Computed values

r2SCAN run on cubic Si4Ge3C (space group P-43m, no. 215), neutral missing C atom, periodic cell with 32 atoms finished: electronic DOS in a window of about ±0.4 eV centered on the Fermi energy = 0.194 states/eV per atom
MS2 run on B2 YCu finished: electronic DOS in a window of about ±0.4 eV centered on the Fermi energy = 0.661 states/eV per atom
PBEsol run on tetragonal TiTaAl6 (space group P4/mmm, no. 123) finished: electronic DOS in a window of about ±0.4 eV centered on the Fermi energy = 0.313 states/eV per atom
r2SCAN run on trigonal In6N5P (space group P3m1, no. 156) finished: electronic DOS in a window of about ±0.4 eV centered on the Fermi energy = 0.056 states/eV per atom
r2SCAN run on orthorhombic Mn2Co2N (space group Cmmm, no. 65), O dopant on a N site, site fraction 1/5 finished: electronic DOS in a window of about ±0.4 eV centered on the Fermi energy = 0.597 states/eV per atom, spin polarization near E_F = -3.15 %, total spin magnetic moment of the cell = 40 μ_B, largest on-site spin moment = 2.676 μ_B
PBE run on Cu3AsSe4 (space group I-42m), Sb substituting for As, 1 in 4 finished: electronic DOS in a window of about ±0.4 eV centered on the Fermi energy = 0.380 states/eV per atom
r2SCAN+rVV10+SOC run on monoclinic Sn2Si3C4Ge (space group Cm, no. 8), neutral Ge on the C site (site 3 of 4), periodic cell with 30 atoms finished: electronic DOS in a window of about ±0.4 eV centered on the Fermi energy = 0.092 states/eV per atom
PBEsol run on trigonal Si2CGe (space group P3m1, no. 156), neutral Si on the C site, periodic cell with 36 atoms finished: electronic DOS in a window of about ±0.4 eV centered on the Fermi energy = 0.247 states/eV per atom
LDA run on osbornite (TiN), Mn dopant on a Ti site, site fraction 1/16 finished: electronic DOS in a window of about ±0.4 eV centered on the Fermi energy = 0.466 states/eV per atom, spin polarization near E_F = 10.00 %, total spin magnetic moment of the cell = 2.962 μ_B, largest on-site spin moment = 2.274 μ_B
SCAN run on cubic LiIn (space group Pm-3m, no. 221), neutral missing Li atom, periodic cell with 32 atoms finished: electronic DOS in a window of about ±0.4 eV centered on the Fermi energy = 0.291 states/eV per atom
PBEsol run on trigonal Si3GeSn2 (space group P3m1, no. 156) finished: electronic DOS in a window of about ±0.4 eV centered on the Fermi energy = 0.056 states/eV per atom
rev-vdW-DF2 run on trigonal MoN (space group P31c, no. 159) finished: electronic DOS in a window of about ±0.4 eV centered on the Fermi energy = 0.396 states/eV per atom
TPSS run on Bi2GaSbTe6 (space group Cm) finished: electronic DOS in a window of about ±0.4 eV centered on the Fermi energy = 0.333 states/eV per atom
PBE+D3(BJ) run on rhombohedral NbWS4 (space group R3m, no. 160), neutral missing S atom (site 1 of 4), periodic cell with 24 atoms finished: electronic DOS in a window of about ±0.4 eV centered on the Fermi energy = 0.413 states/eV per atom
r2SCAN+rVV10 run on Zr2CS MAX phase (space group P6_3/mmc, no. 194), neutral C on the S site, periodic cell with 32 atoms finished: electronic DOS in a window of about ±0.4 eV centered on the Fermi energy = 0.223 states/eV per atom
PBEsol run on Ti (space group Fm-3m) finished: electronic DOS in a window of about ±0.4 eV centered on the Fermi energy = 1.629 states/eV per atom, free-carrier plasma energy averaged over all directions = 5.997 eV, ρ × λ (directional average) = 5.309 10⁻¹⁶ Ω m²; vs lab value: Ti (P63/mmc): plasma energy = 2.52 eV (Drude fit by eye to infrared optical constants)